DFT results

With PBEsol, we obtain for InTlBi2 (P3m1) (at 6 GPa) a calculated bandgap energy of 0.00 eV.

With PBE, we obtain for rosiaite-type SrSb2O6 a total (electronic + ionic) dielectric constant of 9.5.

When unstrained InSb (F-43m) is measured, the band gap is 0.16 eV. Calculations on InSb (+0.8% uniaxial strain parallel to [111]) with r²SCAN (remark: doubtful: the gap is so narrow that the bands may be crossed or inverted) yield a calculated minimum direct band gap of 0.066 eV.

Calculations on ZrCrN2 (P-6m2, No. 187) with revPBE (remark: not the ground state; doubtful: it includes the strain energy of another functional's geometry) yield an E_f of -0.84 eV per atom.